First-principles data

Task: estimate the DFT-r2SCAN result for BiPd₃ (Pmma).
Answer: density of states within about 0.4 eV of the Fermi energy 0.485 states/eV per atom

Task: estimate the r²SCAN+rVV10 result for Ni₅Mg (Cmmm).
Answer: formation energy per atom 0.0 eV/atom

Task: estimate the DFT-PBEsol result for a neutral Ge vacancy in FeNi2GeO6 (R3) (40-atom cell, from the pure elements) (remark: doubtful).
Answer: formation enthalpy 3.9 eV

As measured, PdCu (Pm-3m) has a band gap of 0 eV (metallic, no gap).
Q: What does DFT-HSE06 give for B2 PdCu (Pm-3m)?
A: The calculated bandgap is 0.0 eV.